| crystal | symmetry | case | lab value | method | remark | result |
|---|---|---|---|---|---|---|
| Ta2WSe2Te4 | P3m1 | - | - | HSE03 | - | density of states within about 0.4 eV of the Fermi energy 0.481 states/eV per atom |
| rhombohedral Ta2Mn3Ge | #166 | neutral Mn vacancy defect (Vac_Mn), periodic cell with 24 atoms | - | HSE12s | - | density of states within about 0.4 eV of the Fermi energy 0.622 states/eV per atom; spin polarization near E_F 10.07 %; total spin moment per cell 41.42 Bohr magnetons; maximum atom-resolved spin moment 4.050 Bohr magnetons |
| Sr2Au4Al3Ge | P-4m2 | neutral Al-on-Ge antisite, 40-atom cell | - | HSE12s | - | density of states within about 0.4 eV of the Fermi energy 0.360 states/eV per atom |
| hexagonal LaAuGe | #187 | (11-20)-oriented surface, slab thickness = 11.0 Å | - | r2SCAN+SOC | doubtful: it includes the strain energy of another functional's geometry | E_surf 1.2 J m⁻² |
| trigonal Mg3Y3AgCuZn | #143 | substitutional In on the Zn site (In_Zn), 1-in-6 replacement | - | PBEsol | - | density of states within about 0.4 eV of the Fermi energy 0.835 states/eV per atom |
| trigonal TiVMo2N4 | #156 | (11-20)-oriented surface, slab thickness = 5.6 Å | - | HSEsol+SOC | doubtful: it includes the strain energy of another functional's geometry | E_surf 2.7 J m⁻² |
| 1T-TiS2 | - | - | - | rVV10 | - | density of states within about 0.4 eV of the Fermi energy 0.245 states/eV per atom |
| HgIn2S4 | I41/amd | neutral In vacancy, 28-atom cell | undoped HgIn2S4 (Fd-3m): band gap = 1.67 eV (10 K, optical transmission) | HSE06 | - | calculated largest gap near E_F 0.359 eV; calculated occupied-unoccupied gap 0.000 eV; total spin moment per cell 3 Bohr magnetons; maximum atom-resolved spin moment 0.457 Bohr magnetons |
| TiNb2Al9 | Fmmm | neutral O interstitial, 36-atom cell, from the pure elements | - | r2SCAN | - | E_form -2.0 eV |
| cubic HfPdCuGa | #216 | (110)-oriented surface, slab thickness = 8.8 Å | - | r2SCAN+SOC | - | vacuum work function 4.3 eV |
| tetragonal Cu9ZnGa2 | #123 | neutral Zn-on-Cu antisite (Zn_Cu) (site 3 of 4), periodic cell with 48 atoms | - | GAM | - | density of states within about 0.4 eV of the Fermi energy 0.266 states/eV per atom |
| monoclinic Cr7Se8 | #12 | - | b = 7.374 Å (diffraction, on the paper's own axes) | PBEsol | - | cell parameter a 11.65 angstrom; cell parameter along the b axis 7.375 angstrom; lattice constant c 8.371 angstrom |